First-principles data

When LiZnCdGaSe4 [I-4, no. 82] (biaxially strained by +2.25% in the (110) plane) is calculated with B1WC, the calculated Eg^dir is 2.196 eV.
We ran hybrid DFT (HSE06) on FrKNaBi [P-3m1, no. 164] and found that its stiffness matrix element C33 is 8.05 GPa, its stiffness matrix element C44 is 6.76 GPa, its Poisson's ratio (Voigt–Reuss–Hill average) is 0.220, its vL (polycrystal) is 1.983 km/s, its transverse wave speed cT in a polycrystalline solid is 1.189 km/s and its Debye characteristic temperature from elastic data is 109.3 K.
When AlTiPt6 [P4/mmm, no. 123] is calculated with DFT-PBEsol, the E_form is -0.81 eV/atom.
We ran TASK on Ru4Cu3Ag2 [Imm2, no. 44] (at a pressure of 8 GPa) and found that its calculated band gap is 0.00 eV.
We ran hybrid DFT (HSE06) on WGe2 [P6222] and found that its stiffness matrix element C44 is 112.2 GPa, its Poisson's ratio (Voigt–Reuss–Hill average) is 0.250, its vL (polycrystal) is 5.423 km/s, its transverse wave speed cT in a polycrystalline solid is 3.130 km/s and its Debye characteristic temperature from elastic data is 420.1 K.
When InAl4P4N [Imm2] is calculated with SOGGA11, the transverse wave speed cT in a polycrystalline solid is 3.594 km/s and the Debye characteristic temperature from elastic data is 448.1 K.
When VPt3 [Pmmn, no. 59] is calculated with hybrid DFT (HSE06) (remark: doubtful: it includes the strain energy of another functional's geometry), the E_form is -0.54 eV/atom. Experiment gives VPt3 (I4/mmm) a formation enthalpy of -110 kJ/mol (direct synthesis calorimetry at 1473 K).
We ran LDA+SOC on CsVCl6 [C2/m, no. 12] (remark: doubtful: it relaxed to a cell whose proportions differ from the given one's by over 8%) and found that its E_form is -1.48 eV/atom.
When Sc8AsPS4 [Amm2, no. 38] is calculated with DFT-PBEsol, the E_form is -1.60 eV/atom.
We ran r2SCAN+rVV10 on FeCoAl2 [P4/mmm, no. 123] (P4/mmm atomic arrangement with 33% mixed pairs) (remark: doubtful) and found that its calculated band gap is 0.00 eV.
We ran DFT (r2SCAN) on BiTeSe3 [P21/m, no. 11] (at a pressure of 0.5 GPa) and found that its volume per atom is 31.6 A^3/atom.
We ran DFT (r2SCAN) on brookite titanium dioxide [Pbca, no. 61] and found that its a is 5.152 Å, its cell parameter along the b axis is 9.193 Å, its unit cell dimension c is 5.458 Å, its ρ_calc is 4.104 g/cc, its mean nearest-neighbour (NN) spacing is 1.889 Å and its shortest center-to-vertex distance in the O coordination polyhedron is 1.872 Å. In experiments on it, a = 5.138 Å (single crystal, 298 K, single-crystal X-ray diffraction, on the paper's own axes) and the density is 4.1 g/cm³ (brookite, mineral specific gravity).
We ran hybrid DFT (HSE06) on InGa3Al2N6 [C222, no. 21] (biaxially strained by -1% in the (001) plane) and found that its calculated Eg^dir is 3.077 eV.
When Ta3V2Ni [Cmmm] is calculated with DFT-PBEsol, the volume per atom is 14.9 A^3/atom.
When Mg2SnSiN4 [I-4, no. 82] is calculated with revTPSS (remark: doubtful: it includes the strain energy of another functional's geometry), the relative energy E_rel (reference: I-42m ordering) is -22.16 meV/atom.
When C18H12Br4 [P-1, no. 2] is calculated with r2SCAN+D3(BJ) (remark: doubtful), the mh* (harmonic average over directions) is 0.554 m0.
When MnVO4 [Cmmm, no. 65] is calculated with PET-OMat-S (machine-learned potential), the volume per atom is 10.0 A^3/atom.
When zinc aluminate [P-42m, no. 111] (constrained to the CdAl2O4 lattice) is calculated with DFT-PBEsol, the Hill-averaged shear modulus GH is 44.22 GPa, the VRH Young's modulus is 111.3 GPa, the stiffness matrix element C11 is 118.8 GPa, the stiffness matrix element C12 is 92.35 GPa and the stiffness matrix element C13 is 36.22 GPa. As measured, unstrained ZnAl2O4 (Fd-3m) has a Young's modulus of 282 GPa (polycrystal). As measured, unstrained ZnAl2O4 (gahnite, Fd-3m) has a shear modulus of 95.1 GPa (Voigt-Reuss-Hill average, Brillouin scattering).
We ran PBEsol+D3(BJ)-ATM on Ga3Al3P4N2 [P3m1, no. 156] and found that its E_form is -0.43 eV/atom.
We ran GW (G0W0 from r2SCAN) on C14H12F4I2N2 [P21/c, no. 14] and found that its calculated Eg^dir is 5.911 eV.
We ran DFT (r2SCAN) on Tl2Cu2HfSe4 [C2/m] and found that its a is 14.38 Å, its cell parameter along the b axis is 3.904 Å, its unit cell dimension c is 7.963 Å, its ρ_calc is 8.097 g/cc, its mean nearest-neighbour (NN) spacing is 2.641 Å and its conventional unit-cell parameter β is 109.0 degrees.
When Fe2Co [Cmcm, no. 63] is calculated with DFT (LDA), the calculated band gap is 0.00 eV.
When HgAl2Te4 [P-42m, no. 111] is calculated with DFT (r2SCAN), the B0 is 34 GPa.
When TaW6Co [P4/mmm, no. 123] (constrained to the TaW6Mo lattice) is calculated with optB88-vdW+SOC, the magnetic moment per atom is 0.22 μB per atom.
When cesium lead triiodide [P4/mbm, no. 127] is calculated with DFT (LDA) (remark: doubtful: it includes the strain energy of another functional's geometry), the structural energy difference relative to the Pnma form is 46.37 meV/atom.
We ran r2SCAN+SOC on Na2Cd2GeSn [P-6m2, no. 187] and found that its N(E) within ~0.2 eV of EF is 0.312 states/eV per atom.
We ran PBEsol+SOC on Y3AlN [Pm-3m] and found that its N(E) within ~0.2 eV of EF is 0.380 states/eV per atom.
When Cr3MnSe8 [R-3m] (-1.5% biaxial strain in the (0001) plane) is calculated with r2SCAN-L, the N(E) within ~0.4 eV of EF is 0.485 states/eV per atom, the spin polarization near the Fermi level is 65.04 % and the largest on-site spin moment is 3.063 μB.
When Al3NO7 [R3m, no. 160] is calculated with DFT (r2SCAN) (remark: doubtful), the electron effective mass is 7.30 m0.
When In5AlN4P2 [R3, no. 146] is calculated with rMS-RPBEl, the volume per atom is 18.0 A^3/atom.
We ran DFT (r2SCAN) on W2Ru3IrCo2 [Pmm2] and found that its calculated band gap is 0.00 eV.
When C12F8AuN5O3 [C2, no. 5] is calculated with HSE06+D3(BJ), the calculated band gap is 2.86 eV.